First-principles data

With SevenNet-l3i5 (machine-learned potential), we obtain for PtAgCu4 (space group Pm) an energy of formation of 0.0 eV/atom. Calculations on trigonal Pb3MgNb2O9 (space group P-3m1, No. 164) with GGA-PBE yield a volume of 14 Å³/atom. Calculations on monoclinic AlBNAs (space group Cm, No. 8) with rev-vdW-DF2 yield a calculated band gap of 0.0 eV. With PBE+D3(BJ), we obtain for tetragonal Zr2CS2 (space group I4/mmm, No. 139) an energy of formation of -0.9 eV/atom. Calculations on orthorhombic TeSe3 (space group Fmmm, No. 69) with GGA-PBEsol (remark: doubtful: it relaxed to a cell whose proportions differ from the given one's by over 8%) yield an energy of formation of 0.1 eV/atom. With GGA-PBEsol, we obtain for 14H-SiC (space group P3m1) (-3.6% biaxial strain in the (0001) plane, other dimensions held) a mean electron mass of 0.51 m_e. Experimentally, unstrained SiC (alpha, wurtzite, P63mc) has an electron mass of 0.6 m_e (300 K). Calculations on In3GaSe4 (space group I422) (-1.2% biaxial strain in the (110) plane) with PET-MAD-S 1.6 (machine-learned potential) yield an energy relative to the unstrained cell of 1.413 meV/atom and a mean in-plane stress, positive in tension of -0.717 GPa. Calculations on tetragonal WMoO6 (space group I4/mmm, No. 139) (under an applied pressure of 2.5 GPa) with GGA-PBEsol yield a calculated smallest direct gap of 0.241 eV. Calculations on hexagonal YGa2 (space group P6/mmm, No. 191) with MACE-MPA-0 (machine-learned potential) (remark: without LO-TO splitting) yield a top optical phonon of 256 cm-1. Calculations on orthorhombic Mn3PdNi4 (space group Cmmm, No. 65) with MACE-MPA-0 (machine-learned potential) yield an energy of formation of -0.1 eV/atom. Calculations on rhombohedral Al4As3Sb (space group R3m, No. 160) with GFN1-xTB (tight binding) yield a lowest optical phonon at the zone centre (negative if imaginary) of -28.72 cm⁻¹. With LDA, we obtain for TlScF4 (space group P4/mmm) an energy of formation of -3.3 eV/atom. With r2SCAN+rVV10, we obtain for hexagonal InAlSe3 (space group P6_3/mmc, No. 194) (remark: doubtful: the gap is so narrow that the bands may be crossed or inverted) a calculated smallest direct gap of 0.120 eV. With HSE06, we obtain for Zn7S6Se (space group Imm2) (-1.5% biaxial strain in the (001) plane) a calculated band gap of 3.0 eV. With r²SCAN, we obtain for ThSb2 (space group P4/nmm) (+0.75% biaxial strain in the (110) plane) a lowest optical phonon at the zone centre (negative if imaginary) of 47.41 cm⁻¹. Calculations on rhombohedral AuSbSSe (space group R3m, No. 160) (under an applied pressure of 3 GPa) with GGA-PBEsol yield a mean electron mass of 0.24 m_e. Calculations on monoclinic Mo4SSe7 (space group Pm, No. 6) with GFN1-xTB (tight binding) (remark: doubtful: it relaxed to a cell whose proportions differ from the given one's by over 8%) yield a mean electron mass of 1.01 m_e. Calculations on body-centered cubic Na with r2SCAN+SOC yield a volume of 38 Å³/atom. Experiment gives Na (Im-3m) a volume of 37.71 Å³/atom (5 K, diffraction). With PET-OMat-S (machine-learned potential), we obtain for Li2Ag4ZnPb (space group R-3m) a shear modulus (Hill average) of 14.97 GPa, a Young's modulus (Hill average) of 41.33 GPa, an elastic constant C11 of 93.24 GPa, an elastic constant C12 of 41.91 GPa, an elastic constant C13 of 38.29 GPa and an elastic constant C33 of 94.46 GPa. With PBE+D3, we obtain for AlAs (-2% (001) biaxial strain) an energy relative to the unstrained cell of 6.529 meV/atom and a mean in-plane stress, positive in tension of -2.277 GPa. Calculations on rhombohedral Zr3Au4 (space group R-3, No. 148) with r²SCAN yield a density of 12.86 g/cm³, a mean distance to the nearest neighbour of 2.797 Å, a lattice constant a of 12.86 Å, a lattice constant c of 5.746 Å and a mean distance from the Zr site to its 10 nearest neighbours of 2.985 Å. With SevenNet-0 (machine-learned potential), we obtain for Co2Pd (space group Immm) (-1.5% biaxial strain in the (001) plane) (remark: doubtful: it relaxed to a cell whose proportions differ from the given one's by over 8%) an energy relative to the unstrained cell of 4.189 meV/atom and a mean in-plane stress, positive in tension of -3.477 GPa. With rev-vdW-DF2, we obtain for hexagonal B2NP (space group P-6m2, No. 187) a lattice constant a of 2.921 Å, a lattice constant c of 6.594 Å, a density of 2.269 g/cm³ and a mean distance to the nearest neighbour of 1.687 Å. Calculations on hexagonal CsMnI3 (space group P6_3/mmc, No. 194) with GGA-PBE yield a volume of 42 Å³/atom. In the lab, it shows a volume of 40.42 Å³/atom (diffraction). With rSCAN, we obtain for CoAuCu (space group P3m1) a density of states within about 0.2 eV of the Fermi level of 0.589 states/eV per atom and a largest spin moment on one atom of 2.017 μB. With HSE06, we obtain for orthorhombic Hf2ZrTiO8 (space group Cmm2, No. 35) (under uniaxial strain of -1% in the [100] direction) a calculated band gap of 4.1 eV. With r²SCAN, we obtain for orthorhombic CrB (under uniaxial strain of +2% in the [010] direction) a lowest optical phonon at the zone centre (negative if imaginary) of 276.5 cm⁻¹. Calculations on kotoite-type Mg3B2O6 (-0.75% (010) biaxial strain) with GGA-PBEsol yield an energy relative to the unstrained cell of 1.213 meV/atom and a mean in-plane stress, positive in tension of -2.471 GPa. Calculations on SnGe2Si3N8 (space group Pm) (+1.2% biaxial strain in the (001) plane) with PBE0@PBE yield a calculated smallest direct gap of 4.689 eV. Calculations on rhombohedral Fe3PtNi3 (space group R3m, No. 160) (+1.2% (0001) biaxial strain) with GGA-PBE yield a lattice constant a of 2.635 Å, a lattice constant c of 43.37 Å, a density of 10.29 g/cm³, a mean distance to the nearest neighbour of 2.502 Å, a shortest distance from Ni to its first shell of neighbours of 2.470 Å and a longest distance from Ni to its first shell of neighbours of 2.712 Å. With GGA-PBEsol, we obtain for monoclinic LuScTi2O7 (space group C2, No. 5) a volume of 14 Å³/atom. With GGA-PBEsol, we obtain for orthorhombic MgPbZr2S6 (space group Pmm2, No. 25) (remark: doubtful) a mean electron mass of 0.72 m_e.